DFT results

AcZr35 (P-6m2, No. 187)
functional: r²SCAN
density ρ: 6.61 g/cc
E_compound − E_competing phases: 49 meV/atom
cohesive energy: 5.58 eV atom⁻¹
DOS(E_F): 0.80 per eV per atom

Fe2AlB2 (P4/mbm, No. 127)
functional: r²SCAN
mean atomic volume: 8.9 Å³/atom
expt.: Fe2AlB2 (Cmmm): volume 9.28 Å³/atom (diffraction)